Simulation summary

Q: What does DFT (LDA) give for a two-dimensional structure of GaNbS2Se2 [Pm] (1L nanosheet) (remark: doubtful)?
A: The electron affinity (EA) is 5.55 eV.

Q: What does rev-vdW-DF2 give for CoTe2 [P-3m1]?
A: The a-axis lattice constant is 3.757 angstrom, the c lattice constant is 5.503 angstrom, the D_calc is 7.756 g/cm³, the mean distance to the closest neighbouring atom is 2.546 angstrom and the average interlayer spacing is 5.503 angstrom.
Experimentally, CoTe2 (P-3m1) has a = 3.784, c = 5.403 Å (CdI2 type). Experimentally, CoTe2 (marcasite, Pnnm) has a density of 8 g/cm³ (from X-ray cell).

Q: What does PW91 give for a Hg atom occupying an Au lattice site (site 4 of 5) in Ag9Au5 [P3m1] (20% Hg doping) (remark: doubtful)?
A: The DOS within ~0.4 eV of EF is 0.284 states/eV per atom.

Q: What does DFT-PBEsol give for Al3GaAs4 [P-43m]?
A: The Voigt–Reuss–Hill shear modulus is 40.17 GPa, the VRH-averaged elastic modulus E is 101.5 GPa, the ΔE_mix vs. F-43m GaAs and F-43m AlAs is 3.185 meV per atom, the Poisson's ratio (Voigt–Reuss–Hill average) is 0.264, the empirically estimated Vickers hardness is 6.066 GPa and the longitudinal sound velocity vl (polycrystalline) is 5.534 km s⁻¹.

Task: estimate the DFT-PBE result for ZnCdO2 [P4/mmm].
Answer: V/N 12.1 Å^3/atom

Q: What does DFT-PBE give for a two-dimensional structure of 1T-germanium(II) iodide (N = 4 layers)?
A: The E_vac − E_VBM is 5.78 eV.

Task: estimate the PBE+D3(BJ) result for a sheet of GaS [R-3m] (4 layers).
Answer: calculated VBM–CBM gap 1.67 eV
When GaS (3-layer polytype, R-3m) is measured, the band gap is 2.55 eV (film, room-temperature photoluminescence).

Task: estimate the DFT-PBEsol result for the (11-20) surface plane of ScAlO3 (scandium orthoaluminate) [R3c] (slab thickness = 5.1 Å).
Answer: mean distance to the closest neighbouring atom 1.877 angstrom, slab thickness between the outermost nuclei 4.151 angstrom and shortest nearest-neighbor distance 1.784 angstrom

Task: estimate the DFT (LDA) result for MgZnO2 [R-3m].
Answer: calculated VBM–CBM gap 2.24 eV
Experiment gives MgZnO2 (alloy, P63mc) a band gap of 4.5 eV (film).

Task: estimate the DFT (r2SCAN) result for the neutral Ge vacancy in SnGeO4 [Pmn21] (24 atoms per supercell).
Answer: total magnetic moment per cell 4 Bohr magnetons and max. atomic spin moment ms 0.656 Bohr magnetons

Task: estimate the DFT (r2SCAN) result for wurtzstannite Cu2MnGeS4.
Answer: directionally averaged hole effective mass (harmonic mean) 0.493 m_e and max. atomic spin moment ms 4.322 Bohr magnetons
When it is measured, the ordered moment is 4.3 μB (for Mn, neutron diffraction).

Task: estimate the PET-MAD-S 1.6 (machine-learned potential) result for Cd2HgF6 [Immm].
Answer: lowest optical-branch frequency at the BZ center (negative for an imaginary mode) 81.19 cm^-1

Q: What does PET-OMAD-S (machine-learned potential) give for the (010) surface plane of RhPbBi [Ima2] (slab thickness = 6.7 Å)?
A: The surface energy per unit area is 0.43 J m⁻².

Task: estimate the DFT (LDA) result for GaAl5As2P4 [Pm].
Answer: directionally averaged hole effective mass (harmonic mean) 0.272 m_e

Task: estimate the DFT-PBEsol result for the (110) surface plane of Cs2PtH3F3 [Fmm2] (slab thickness = 6.2 Å).
Answer: E_vac − E_VBM 5.44 eV

Q: What does DFT (r2SCAN) give for the neutral Pb vacancy (site 2 of 2) in MgPb3Se4 [R-3m] (32 atoms per supercell)?
A: The calculated max. energy gap near EF is 0.762 eV and the calculated gap between the highest occupied and lowest unoccupied levels is 0.000 eV.